DFT results

Q: What does rev-vdW-DF2 give for D022 Ni3Ta?
A: The density of states within about 0.2 eV of the Fermi energy is 0.382 states/eV per atom and the average Fermi velocity is 4.336 10⁵ m/s.

Task: estimate the DFT (PBE) result for B4P3N (space group #215).
Answer: hole eff. mass (directional harmonic avg.) 0.278 m₀, arithmetic mean of the Voigt and Reuss shear moduli 182.1 GPa, Hill-averaged Young's modulus 412.2 GPa, single-crystal elastic constant C11 388.4 GPa and single-crystal elastic constant C12 85.47 GPa

Q: What does DFT-LDA give for Bi3Mn4As (space group #187) (with the lattice vectors of Mn4Sb3As)?
A: The DOS at the Fermi level is 0.539 states/eV per atom, the spin polarization near the Fermi level is -17.44 % and the maximum spin magnetic moment on a single atom is 3.603 μB.

Q: What does DFT-LDA give for PtHfS2Se2 (space group #6)?
A: The E_form is -0.9 eV atom⁻¹.

Q: What does DFT (PBEsol) give for AlCu2LaO4 (space group #12) (external pressure of 5 GPa) (remark: doubtful)?
A: The hole eff. mass (directional harmonic avg.) is 2.652 m₀.

Q: What does WC give for copper dioxide (CuO2) (space group #227) (remark: doubtful: the run may have ended in a false, metastable or unconverged electronic or spin state)?
A: The E_form is -0.2 eV atom⁻¹.

Q: What does rigid-ion Morse (force field) give for Sn3Ti2O10 (space group #65)?
A: The θD from the mean sound velocity is 668.4 K.

Q: What does PBE+D3(BJ) give for Si5C3 (space group #160) (external pressure of 2 GPa)?
A: The density of states within about 0.2 eV of the Fermi energy is 0.289 states/eV per atom.

Task: estimate the r2SCAN meta-GGA result for Al6Ni2PtRh3 (space group #99) ((001) in-plane biaxial strain of -2.25%).
Answer: atomic volume 13 Å³/atom

Task: estimate the DFT (PBE) result for CsCl-type TiCo.
Answer: atomic volume 13 Å³/atom

Task: estimate the MACE-MPA-0+D3(BJ) (machine-learned potential) result for In6P3As2Sb (space group #156).
Answer: bulk modulus B0 60 GPa

Task: estimate the PBE+D4 result for GaAlO3 (space group #8).
Answer: calculated minimum vertical band gap 3.018 eV
As measured, GaAlO3 (alloy, R-3c) has a band gap of 6.45 eV (film, XPS energy-loss onset).

Q: What does r2SCAN meta-GGA give for marcasite-type ruthenium diarsenide (space group #58)?
A: The arithmetic mean of the Voigt and Reuss shear moduli is 118.6 GPa, the Hill-averaged Young's modulus is 286.0 GPa, the ν_VRH is 0.206, the speed of sound (longitudinal, polycrystalline) is 6.237 km s⁻¹ and the polycrystalline transverse sound velocity is 3.796 km s⁻¹.

Task: estimate the rev-vdW-DF2 result for ordered HfS0.25Se1.75 (space group #156) ((0001) in-plane biaxial strain of -1%).
Answer: strain perpendicular to the (0001) plane 0.421 %

Q: What does DFT-LDA give for zirconium(III) nitride (ZrN) (space group #194)?
A: The lowest optical phonon frequency at Γ (imaginary shown as negative) is 128.3 1/cm.

Q: What does SevenNet-0 (machine-learned potential) give for barium manganese arsenide (BaMn2As2) (space group #139) ((110) in-plane biaxial strain of +2%)?
A: The E_strained − E_unstrained is 4.160 meV per atom and the average in-plane normal stress (+ tensile, − compressive) is 1.516 GPa.